Simulation summary

CdI2-type HfSe₂ | PBE+D3(BJ) | average volume per atom 24.3 Å3/atom
ordered Ga₀.₅In₀.₅N (space group R3̄m, rhombohedral) | GFN1-xTB (tight binding) | average volume per atom 12.6 Å3/atom
PbCdTe₂ (space group R3̄m, rhombohedral) | PBE | average volume per atom 31.7 Å3/atom
IrPtO₄ (space group P4̄2₁m, tetragonal) | SevenNet-0 (machine-learned potential) | average volume per atom 11.2 Å3/atom
ordered Ta₀.₅Nb₀.₅Cl₄ (space group C2, monoclinic) | LDA | average volume per atom 22.4 Å3/atom
ScBiAl₂O₆ (space group R3, rhombohedral) | PBEsol | average volume per atom 10.4 Å3/atom
Mg2Bi3SbO12 (space group Cmm2) | PBEsol | average volume per atom 12.4 Å3/atom
diamond cubic Sn | PET-MAD-S 1.6 (machine-learned potential) | average volume per atom 35.6 Å3/atom; vs experiment: volume = 34.19 Å³/atom (diffraction)